First-principles data

a learned potential, on a structure that the potential relaxed and DFT didn't predicts that RuSb3 in Pnma has a volume after relaxation with a machine-learning interatomic potential instead of DFT of 24.11 Å^3/atom, an E_f (MLIP energy and geometry, not DFT-relaxed) of -0.018 eV/atom and a ΔE_MLIP vs. competing phases (MLIP-relaxed, not DFT-relaxed) of 238 meV per atom.
optB86b-vdW gives InAlTe2 in P3m1 a total magnetic moment per atom of 0.00 μ_B/atom.
DFT-r2SCAN gives LaFeO3 (lanthanum orthoferrite) in Cmcm a ΔE_f of -2.73 eV/atom. Experimentally, LaFeO3 (Pnma) has a formation enthalpy of -1374 kJ/mol (298 K).
DFT-r2SCAN gives YAl4N5 in Pca21 a ΔE_f of -1.66 eV/atom.
r²SCANh gives SrZnTeO5 in C2/c a calculated direct gap E_g^dir of 3.51 eV, a bandgap calculated with spin–orbit coupling (SOC) of 3.52 eV, a density ρ of 5.56 g cm⁻³ and an energy relative to competing phases of 4 meV per atom.
r²SCAN+rVV10 gives VSe (vanadium monoselenide) in R-3m a ΔE_f of -1.02 eV/atom.
a learned potential, on a structure that the potential relaxed and DFT didn't predicts that Cd2VP2O9 in Cc has a volume after relaxation with a machine-learning interatomic potential instead of DFT of 13.81 Å^3/atom, an E_f (MLIP energy and geometry, not DFT-relaxed) of -2.251 eV/atom and a ΔE_MLIP vs. competing phases (MLIP-relaxed, not DFT-relaxed) of 54 meV per atom.
r²SCAN+U gives CeFeInCl6 in P42nm (remark: not an altermagnet, but too close in energy to one to be ranked) a spin polarisation of the current along its most favourable direction of 0.00 %, a maximal altermagnetic spin-splitting energy of 0.00 eV and a mean altermagnetic band splitting of 0.000 eV.